Formula	Symmetry	System	Method	Remark	Result	measured
NiPtSb₄	P2/m	-	rVV10	doubtful: it includes the strain energy of another functional's geometry	formation energy per atom -0.24 eV/atom	-
FeIr2	C2/m	-	HSE06	not the ground state	magnetic moment 1.39 μB per atom	-
δ-WN	P-6m2	Sr substituting for W, 1 in 18	HSE06	-	density of electronic states g(E) within roughly 0.4 eV on either side of the Fermi level 0.283 states/eV per atom	-
Zn₃Cd₂S₂Te₃	R3m	-	Stillinger-Weber (force field)	-	compression modulus 64 GPa	-
VSnS2Se2	P-3m1	In substituting for Sn, 1 in 4	r²SCAN+D3(BJ)	-	density of electronic states g(E) within roughly 0.4 eV on either side of the Fermi level 0.473 states/eV per atom; near-EF spin polarization 52.93 %; total spin moment per cell 3.611 μ_B; maximum local spin moment 1.332 μ_B	-
Mg4IrPdGe2	P-6m2	neutral Ge vacancy (next to 3 Ir), 32-atom cell, from the pure elements	HSE06	doubtful: it includes the strain energy of another functional's geometry	ΔEf 2.67 eV	-
antiperovskite Sr3SnO	Pm-3m	Te substituting for Sn, 1 in 8	r2SCAN	-	calculated gap between the highest occupied and lowest unoccupied levels 0.000 eV	-
VTlK₂Se₄	I-42m	(001)-oriented surface, 15.3 Å thin film	BEEF-vdW	doubtful: it includes the strain energy of another functional's geometry	surface energy σ 0.22 J m-2	-
AgRb₂AsS₄	P-1	substitutional chlorine impurity at the sulfur site (site 3 of 4), 1 in every 16 substituted	B3LYP	-	calculated max. energy gap near EF 1.627 eV; calculated gap between the highest occupied and lowest unoccupied levels 1.627 eV; total spin moment per cell 1 μ_B; maximum local spin moment 0.206 μ_B	-
PbCa₄Te₅	I4/mmm	-	vdW-DF2	doubtful: it includes the strain energy of another functional's geometry	formation energy per atom -1.47 eV/atom	-
NbAlO₄	P2₁2₁2	neutral oxygen monovacancy (next to 1 Al and 2 Nb), 24-atom supercell	HSE06	-	mean outward displacement of first-shell atoms from the defect site -0.015 Å; largest displacement magnitude among host-lattice atoms 0.183 Å	-
Sr4SnP	P4/mmm	-	PBEsol	-	cell volume per atom 35.8 A^3/atom	-
Y4Bi3PS4	I-42m	-	r2SCAN	-	calculated density 6.595 g/cm³; mean nearest-neighbour distance 2.789 Å; unit cell dimension a 5.768 Å; c 17.28 Å; mean Bi–neighbor distance (4 nearest neighbors) 2.884 Å; mean P–neighbor distance (4 nearest neighbors) 2.884 Å	-
Ba3MnSb2O6	P-3m1	(10-10) surface, 15.0 Å film	HSE06	-	magnetic moment 0.34 μB per atom	-
tetragonal NbYO₄	-	-	SCAN+rVV10	-	calculated smallest valence-to-conduction band gap at the same k-point 4.583 eV	NbYO4 (C2/c): optical gap 4.4 eV (at an unstated temperature, from Tauc plots of transmittance, on a single crystal)
InZr₂Mg	I4/mmm	(100)-oriented surface, 6.5 Å thin film	HSE06	doubtful: it includes the strain energy of another functional's geometry	surface energy σ 1.49 J m-2	-
Bi₂Mg	C2/m	neutral bismuth antisite on the magnesium site, 36-atom supercell	PBEsol	-	density of electronic states g(E) within roughly 0.4 eV on either side of the Fermi level 0.474 states/eV per atom	-
TiHf₄S₄Se₆	P3m1	neutral hafnium monovacancy (site 1 of 4), 45-atom cell, chemical potentials of the pure elements	r²SCAN+D3(BJ)	-	ΔEf 8.14 eV	-
Pt₅SSe₈Te	P3m1	neutral selenium monovacancy (site 8 of 8), 45-atom cell, chemical potentials of the pure elements	MS-PBEl	doubtful: it includes the strain energy of another functional's geometry	ΔEf 1.15 eV	-
GaPt₅Mg	P4/mmm	substitutional indium impurity at the gallium site, 1 in every 4 substituted	AM05	-	density of electronic states g(E) within roughly 0.4 eV on either side of the Fermi level 0.774 states/eV per atom	-
chalcopyrite InCuTe₂	-	substitutional nickel impurity at the indium site, 1 in every 8 substituted	PBEsol	doubtful	total spin moment per cell 0.110 μ_B; maximum local spin moment 0.071 μ_B	-
CuY₂As₂	-	film with its surfaces parallel to the (11-20) planes, slab thickness of about 8 Å, indexed in the ordered cell, Cu atoms nearest the surface replaced with Ag	PBEsol	-	E_vac − EF 3.77 eV	-
HfSnS4	P3m1	Nb substituting for Hf (site 1 of 2), 1 in 6	r²SCAN+D3(BJ)	-	unit cell dimension a 3.629 Å; c 23.80 Å; mean dopant-site bond length (CN = 6) 2.511 Å; relative change in mean atomic volume -0.932 %	-
In₃AuZr₄	P4/mmm	neutral indium monovacancy (site 1 of 2), 32-atom supercell	r2SCAN	-	mean outward displacement of first-shell atoms from the defect site -0.032 Å; largest displacement magnitude among host-lattice atoms 0.065 Å	-